DFT results

crystal, space group, method, energy of formation [eV per atom], lab value
M'-type yttrium tantalate, -, hybrid DFT (HSE06), -3.40, "formation enthalpy = -2067 kJ/mol (M' monoclinic, powder, 298 K, oxide melt solution calorimetry with literature oxide enthalpies)"
tetragonal Nb3Ni2, I4/mmm, r2SCAN+rVV10, -0.08, -